Simulation summary

formula & space group & system & theory & remark & result & observed \\
\hline
C49 ZrSi$_{2}$ & - & - & r2SCAN & - & unit cell dimension a 3.687 Å; unit cell dimension b 14.868 Å; cell parameter along the c axis 3.666 Å & a = 3.697, b = 14.74, c = 3.666 Å (powder, Debye-Scherrer X-ray diffraction, on the paper's own axes) \\
beta-pyrochlore RbOs$_{2}$O$_{6}$ & - & - & revPBE & - & mean atomic volume 15.0 Å³/atom & volume 14.37 Å³/atom (300 K, diffraction) \\
ilmenite (FeTiO$_{3}$) & - & - & r2SCAN & - & single-crystal elastic constant C33 272 GPa; single-crystal elastic constant C44 57.3 GPa; single-crystal elastic constant C66 91.3 GPa & - \\
cubic Eu & No. 229 & - & LAK & - & unit cell dimension a 4.476 Å & - \\
Mg2Pb & Fm-3m & on the r2SCAN structure & r2SCAN with spin-orbit coupling & - & theoretical energy band gap 0.00 eV & - \\
benitoite-type BaTiSi$_{3}$O$_{9}$ & - & - & PBEsol & - & mean atomic volume 13.3 Å³/atom & volume 13.31 Å³/atom (diffraction) \\
tetragonal CuAs$_{2}$O$_{4}$ & No. 135 & - & rev-vdW-DF2 & - & mean atomic volume 15.1 Å³/atom & volume 14.69 Å³/atom (diffraction) \\
A15 Nb$_{3}$Sn & - & - & HSE06+D3 & - & formation enthalpy -0.34 eV per atom & NbSn0.3333 (alloy, Pm-3n): formation enthalpy -21.59 kJ/mol, or -0.1678 eV/atom (298 K, Knudsen effusion mass spectrometry at high temperature) \\
empressite (AgTe) & - & - & HSE06 & - & theoretical energy band gap 0.82 eV & band gap 0.73 eV (orthorhombic) \\
ZnAs2 & P21/c & - & PBE & - & unit cell dimension a 9.385 Å; unit cell dimension b 7.786 Å; cell parameter along the c axis 8.132 Å; β angle 102.53 deg & a = 9.287, b = 7.691, c = 8.01 Å (X-ray diffraction, on the paper's own axes) \\
orthorhombic CaCl$_{2}$ & No. 58 & - & HSEsol & - & theoretical energy band gap 6.93 eV & band gap 10.5 eV (single crystal, XPS and quantum yield) \\
hexagonal Cr$_{2}$GaC & No. 194 & - & r2SCANh & - & m$_{spin}$(Cr) 2.16 μ_B & - \\
ThSi2-type BaGe$_{2}$ & - & - & AM05 & - & mean atomic volume 27.3 Å³/atom & volume 27.76 Å³/atom (diffraction) \\
HfNiSn half-Heusler & - & - & OFR2 & - & formation enthalpy -0.68 eV per atom & - \\
tellurantimony (Sb$_{2}$Te$_{3}$) & - & using the r2SCAN-rVV10 relaxed structure & r2SCANh & - & theoretical min. direct gap 0.57 eV & - \\
zinc-blende InAs & F-43m & - & SCAN & - & bulk elastic modulus 58 GPa & bulk modulus 57.9 GPa (from measured elastic constants) \\
hexagonal FeGe & No. 191 & - & vdW-DF3-opt2 & in its own antiferromagnetic order & magnetic moment 0.00 μ_B/atom & FeGe (cubic B20, P213): saturation moment per atom 0.5 μB \\
sanmartinite (ZnWO$_{4}$) & - & - & revPBE & the highest polar mode's & ω$_{TO}$(Γ) 818 cm^-1 & - \\
hexagonal CuS & - & - & vdW-DF-cx & - & theoretical energy band gap 0.00 eV & - \\
cubic double perovskite Ba$_{2}$YTaO$_{6}$ & - & - & r2SCAN0 & - & mean atomic volume 14.9 Å³/atom & - \\
HoNiSb & F-43m & - & PBEsol & - & mean atomic volume 20.2 Å³/atom & volume 20.46 Å³/atom (diffraction) \\
hexagonal Ti$_{2}$Ga & No. 194 & - & BEEF-vdW & - & mean atomic volume 16.2 Å³/atom & volume 16.15 Å³/atom (diffraction) \\
Ni3Sn-type LaAl3 & P63/mmc & - & r2SCAN0 & - & mean atomic volume 22.3 Å³/atom & - \\
α-Ti$_{3}$SiC$_{2}$ & - & - & vdW-DF-cx & - & bulk elastic modulus 194 GPa & bulk modulus 187 GPa (polycrystal) \\
tetragonal BiOCl & No. 129 & - & optB86b-vdW & without LO-TO splitting & ω$_{max}$(Γ) 466 cm^-1 & - \\
monoclinic Na$_{2}$In$_{2}$GeS$_{6}$ & No. 9 & using the r2SCAN-rVV10 relaxed structure & G₀W₀@HSE06 & - & theoretical min. direct gap 4.22 eV & band gap 3.17 eV (powder, 298 K, UV-vis diffuse reflectance) \\
jeppeite (K$_{2}$Ti$_{6}$O$_{13}$) & - & - & BEEF-vdW & - & formation enthalpy -2.95 eV per atom & - \\
α-Cs3Sb2Cl9 & P321 & - & HSE06, corrected for spin-orbit coupling & - & theoretical min. direct gap 2.96 eV & Cs3Sb2Cl9 (orthorhombic beta phase, Pnma): optical gap 2.86 eV (UV-vis absorption) \\
B2 ScPt & - & - & r2SCAN & - & mean atomic volume 17.7 Å³/atom & volume 17.45 Å³/atom (diffraction) \\
orthorhombic GdMnO$_{3}$ & No. 62 & - & PBE0 & - & theoretical min. direct gap 2.95 eV & - \\
sillenite-type Bi$_{12}$TiO$_{20}$ & - & based on the r2SCAN crystal structure & mBJ & - & theoretical energy band gap 3.52 eV & band gap 3.1 eV (optical absorption edge) \\
Er2CdS4 & Fd-3m & - & r2SCAN+D4 & - & mean atomic volume 24.6 Å³/atom & volume 24.42 Å³/atom (diffraction) \\